DFT results

Task: estimate the DFT-PBEsol result for orthorhombic CoAgCu in Imm2, No. 44.
Answer: density of states within about 0.2 eV of the Fermi level 1.378 states/eV per atom, mean Fermi velocity 2.253 10⁵ m/s, spin polarisation near the Fermi level -75.96 % and largest spin moment on one atom 1.578 μB

Task: estimate the HSE06@PBE result for rhombohedral Na₂TaNbO₆ in R3, No. 146 (under biaxial strain of +3% in the (0001) plane).
Answer: calculated band gap 4.44 eV

Task: estimate the PBE+U result for CaFeSi₂O₆ hedenbergite.
Answer: volume 11.7 Å³ per atom
In the lab, it shows a volume of 11.27 Å³/atom (298 K, diffraction).

Q: What does DFT-PBEsol give for MnP-type nickel monosilicide (under biaxial strain of +1.5% in the (001) plane)?
A: The lattice constant a is 5.158 Å, the lattice constant b is 3.426 Å, the lattice constant c is 5.417 Å, the density is 6.021 g/cm³, the mean distance to the nearest neighbour is 2.276 Å and the shortest distance from Si to its first shell of neighbours is 2.276 Å.
Experiment gives NiSi (Pnma) a = 5.15, b = 3.35, c = 5.6 Å (powder, X-ray diffraction, on the paper's own axes). Experiment gives unstrained NiSi (orthorhombic, Pnma) a density of 5.97 g/cm³ (calculated from X-ray lattice constants).

Q: What does DFT-PBE give for monoclinic Sc₃NiSi₃ in C2/m, No. 12?
A: The magnetic moment is 0.00 μB per atom.

Q: What does DFT-PBEsol give for orthorhombic Mn₂MgB₂ in Cmmm, No. 65?
A: The density of states within about 0.2 eV of the Fermi level is 0.644 states/eV per atom.

Task: estimate the MACE-MPA-0 (machine-learned potential) result for MnBO3 in R-3.
Answer: lowest optical phonon at the zone centre (negative if imaginary) 180.2 cm⁻¹

Q: What does DFT-PBE give for tetragonal ordered Cs₀.₆Rb₀.₄Cl in P4/mmm, No. 123?
A: The electron effective mass is 0.37 electron masses.

Q: What does DFT-PBE give for rock-salt zirconium nitride in Fm3̄m, No. 225?
A: The elastic constant C44 is 115.8 GPa, the Poisson's ratio (Hill average) is 0.255, the longitudinal speed of sound in a polycrystal is 7.906 km/s, the transverse speed of sound in a polycrystal is 4.535 km/s and the elastic Debye temperature is 650.4 K.
In experiments on ZrN (Fm-3m), the C44 is 138 GPa (rock salt), the Poisson's ratio is 0.25 and the Debye temperature is 515 K (calorimetric).

Q: What does DFT-PBEsol give for monoclinic LiTiV₂O₆ in Cm, No. 8 (under biaxial strain of -0.8% in the (100) plane)?
A: The magnetic moment is 0.30 μB per atom.

Task: estimate the DFT-PBE result for tetragonal BaCaTiSnO₆ in I4̄, No. 82 (remark: doubtful).
Answer: hole mass (harmonic mean over directions) 1.539 m_e

Task: estimate the PW91 result for C11b tungsten disilicide (under biaxial strain of -2.4% in the (001) plane).
Answer: lowest optical phonon at the zone centre (negative if imaginary) 276.3 cm⁻¹

Task: estimate the DFT-r2SCAN result for orthorhombic Ta₂CuAl in Pmmm, No. 47.
Answer: volume 15.7 Å³ per atom

Task: estimate the HSE03 result for scheelite-type samarium arsenate (-3.6% [100] uniaxial strain).
Answer: magnetic moment 0.83 μB per atom

Q: What does DFT-PBEsol give for CeVO3 in Pm-3m?
A: The density of states within about 0.2 eV of the Fermi level is 1.546 states/eV per atom and the spin polarisation near the Fermi level is 71.73 %.

Q: What does DFT-PBE give for tetragonal CdMnS₂ in I4̄2d, No. 122?
A: The largest spin moment on one atom is 3.933 μB.

Task: estimate the vdW-DF2 result for tetragonal HgPbS₂ in P4/mmm, No. 123.
Answer: lowest optical phonon at the zone centre (negative if imaginary) 20.40 cm⁻¹

Q: What does GW (G₀W₀@PBE) give for Mg3ZnO4 in Cmmm?
A: The calculated band gap is 5.26 eV.

Task: estimate the DFT-PBEsol result for rhombohedral Li₄Cr₃NiO₈ in R3̄m, No. 166 (remark: not the ground state).
Answer: volume 8.5 Å³ per atom

Task: estimate the PBE+D3(BJ) result for B2 AgMg in Pm3̄m, No. 221.
Answer: volume 17.8 Å³ per atom
Experimentally, it has a volume of 18.16 Å³/atom (diffraction).

Q: What does rev-vdW-DF2 give for hexagonal ordered W₀.₅Mo₀.₅S₂ in P6̄m2, No. 187?
A: The formation energy is -1.00 eV per atom.

Q: What does SCAN give for cubic zirconia in Fm3̄m, No. 225?
A: The hole mass (harmonic mean over directions) is 0.706 m_e.

Task: estimate the DFT-r2SCAN result for 4H-copper in P6₃/mmc, No. 194.
Answer: lowest optical phonon at the zone centre (negative if imaginary) 81.81 cm⁻¹

Task: estimate the DFT-PBEsol result for FePd in P-6m2.
Answer: density 10.20 g/cm³, mean distance to the nearest neighbour 2.635 Å, lattice constant a 2.673 Å, lattice constant c 4.272 Å and mean distance from the Fe site to its 12 nearest neighbours 2.654 Å